DFT results

compound & symmetry & system & theory & remark & result & expt. \\
\hline
Nb2Ni12P7 & P-6 & - & DFT (PBE) & - & length of lattice vector a 9.012 angstrom; cell parameter along the c axis 3.481 angstrom & - \\
ordered In$_{0.5}$Al$_{1.5}$O$_{3}$ & R32 & R3 order with 38% unlike pairs & MACE-MPA-0 (machine-learned potential) & - & Voigt–Reuss–Hill shear modulus 107.7 GPa; Young's modulus E in the Hill approximation 275.5 GPa; highest Gamma-point phonon wavenumber of the calculated cell 735.5 cm^-1; total energy minus that of the R3 configuration in which 50% of pairs are unlike 2.687 meV atom⁻¹; polycrystalline Poisson's ratio ν (Hill average) 0.279; isotropic aggregate V$_{P}$ 8.412 km/s & - \\
B$_{2}$CoFe & P2$_{1}$/m & - & DFT (LDA) & doubtful: it includes the strain energy of another functional's geometry & formation energy per atom -0.51 eV/atom & - \\
ordered GeS$_{0.5}$Te$_{0.5}$ & Cm & -1.2% uniaxial strain along [100] & DFT (PBE) & doubtful & length of lattice vector a 7.440 angstrom & - \\
ordered Sn$_{0.125}$Si$_{0.875}$ & P3m1 & - & DFT (r2SCAN) & doubtful: the gap is so narrow that the bands may be crossed or inverted & computed lowest direct bandgap 0.503 eV & - \\
NTa$_{4}$ & Pm$\bar{3}$m & - & AM05 & - & density of states N(E) averaged over approximately E$_{F}$ ± 0.2 eV 0.670 states/eV per atom & - \\
CN$_{3}$Ta$_{2}$W$_{2}$ & P3m1 & - & MACE-MPA-0 (machine-learned potential) & - & lowest Γ-point phonon frequency excluding acoustic modes (imaginary reported as negative) 30.14 cm^-1 & - \\
ZnTlGaO4 & R3m & on the lattice of ZnTlAlO4 & DFT (PBE) & - & bulk modulus B$_{0}$ 172 GPa & - \\
ordered In$_{0.6}$Ga$_{0.2}$Al$_{0.2}$N & R3m & - & DFT (LDA) & - & direction-averaged hole mass m$_{h}$ (harmonic mean) 0.211 m₀ & - \\
Cu$_{4}$Sn$_{4}$V$_{3}$ & Immm & - & DFT (PBE) & - & formation energy per atom 0.26 eV/atom & - \\
cubic germanium telluride & Fm$\bar{3}$m & - & DFT (LDA) & - & bulk modulus B$_{0}$ 60 GPa & GeTe (R3m): bulk modulus = 36.7 GPa (resonant ultrasound spectroscopy at room temperature) \\
niobium pentoxide & Cmmm & -2.4% uniaxial strain along [100] & DFT (PBE) & - & maximum first-shell bond length around niobium 2.285 angstrom; average lateral strain 0.793 % & - \\
Fe$_{2}$LiTl & P6$_{3}$/mmc & - & DFT (PBEsol) & - & computed band gap 0.00 eV & - \\
Cd$_{2}$Ge$_{2}$Y & P$\bar{3}$m1 & - & WC & - & density of states N(E) averaged over approximately E$_{F}$ ± 0.2 eV 0.362 states/eV per atom & - \\
TaTi & P$\bar{3}$m1 & - & rSCAN & - & V/N 17.8 A^3/atom & - \\
ordered KCl$_{0.5}$Br$_{0.5}$ & R$\bar{3}$m & +1% biaxial strain in the (0001) plane & GW (G0W0 from PBE) & - & computed band gap 7.29 eV & - \\